[DFT (r2SCAN)] CaSnN2 (calcium tin nitride) (Pmmn): crystal density = 5.061 g/cm3, mean NN distance = 2.118 Å, unit-cell edge length a = 3.586 Å, lattice constant b = 4.129 Å, c = 8.278 Å, mean distance d_avg of the 5 nearest atoms from the Sn site = 2.133 Å
[DFT (PBEsol)] MgNi4Sb2 (magnesium nickel antimonide) (R-3m): crystal density = 7.559 g/cm3, mean NN distance = 2.507 Å, unit-cell edge length a = 4.079 Å, c = 22.99 Å, mean distance d_avg of the 14 nearest atoms from the Mg site = 3.272 Å
[DFT (r2SCAN)] BaLaO2Br (I4mm): crystal density = 5.340 g/cm3, mean NN distance = 2.639 Å, unit-cell edge length a = 4.203 Å, c = 13.67 Å
[hybrid DFT (HSE06)] distrontium stannate (P21/c): crystal density = 5.123 g/cm3, mean NN distance = 2.096 Å, unit-cell edge length a = 6.120 Å, lattice constant b = 7.468 Å, c = 11.25 Å, conventional unit cell angle β = 115.5 deg
[rVV10] HfVS2Se2 (P-3m1): crystal density = 5.676 g/cm3, mean NN distance = 2.551 Å, unit-cell edge length a = 3.573 Å, c = 11.95 Å, mean distance d_avg of the 6 nearest atoms from the V site = 2.553 Å
[r²SCAN+D3(BJ)] VHfTaS6 (vanadium hafnium tantalum sulfide) (R-3), R-3 order with 0% unlike pairs: crystal density = 5.607 g/cm3, mean NN distance = 2.445 Å, unit-cell edge length a = 5.975 Å, c = 34.64 Å
[DFT (PBEsol)] K2NaLaF6 (I4/m): crystal density = 3.330 g/cm3, mean NN distance = 2.373 Å, unit-cell edge length a = 6.232 Å, c = 9.093 Å, mean distance d_avg of the 8 nearest atoms from the K site = 2.927 Å
[DFT (r2SCAN)] intermetallic TaCoIr (Pmma): crystal density = 17.06 g/cm3, mean NN distance = 2.630 Å, unit-cell edge length a = 3.815 Å, lattice constant b = 3.746 Å, c = 11.77 Å
[DFT (r2SCAN)] ordered Hf0.5Zr0.5Ni2 (P-3m1): crystal density = 10.26 g/cm3, mean NN distance = 2.565 Å, unit-cell edge length a = 4.861 Å, c = 7.980 Å, mean distance d_avg of the 6 nearest atoms from the Ni site = 2.434 Å
[hybrid DFT (HSE06)] InAl3As3P (Amm2): crystal density = 3.990 g/cm3, mean NN distance = 2.458 Å, unit-cell edge length a = 4.048 Å, lattice constant b = 8.102 Å, c = 11.46 Å, mean distance d_avg of the 4 nearest atoms from the P site = 2.441 Å
[DFT (PBEsol)] intermetallic FeTi2Ga2 (P4/mbm): crystal density = 6.623 g/cm3, mean NN distance = 2.480 Å, unit-cell edge length a = 6.357 Å, c = 3.611 Å, mean distance d_avg of the 9 nearest atoms from the Ga site = 2.563 Å
[DFT (r2SCAN)] lithium superoxide (Fm-3m): crystal density = 2.713 g/cm3, mean NN distance = 1.978 Å, unit-cell edge length a = 4.568 Å, closest interatomic contact involving lithium = 1.978 Å; vs lab value: a = 4.689 Å (diffraction)
[DFT (PBEsol)] YIrAl (P-62m): crystal density = 9.123 g/cm3, mean NN distance = 2.726 Å, unit-cell edge length a = 6.994 Å, c = 3.972 Å, mean distance d_avg of the 15 nearest atoms from the Y site = 3.209 Å
[DFT (r2SCAN)] intermetallic NbPdAg (I4mm): crystal density = 10.27 g/cm3, mean NN distance = 2.774 Å, unit-cell edge length a = 3.382 Å, c = 8.683 Å, mean distance d_avg of the 10 nearest atoms from the Nb site = 2.818 Å
[DFT (r2SCAN)] intermetallic Mg4Pt3Zn (P4/mmm): crystal density = 9.851 g/cm3, mean NN distance = 2.734 Å, unit-cell edge length a = 4.237 Å, c = 7.023 Å, mean distance d_avg of the 12 nearest atoms from the Zn site = 2.857 Å
[DFT (r2SCAN)] intermetallic Nb5Re2 (R-3m): crystal density = 11.75 g/cm3, mean NN distance = 2.760 Å, unit-cell edge length a = 4.548 Å, c = 19.81 Å, mean distance d_avg of the 8 nearest atoms from the Re site = 2.774 Å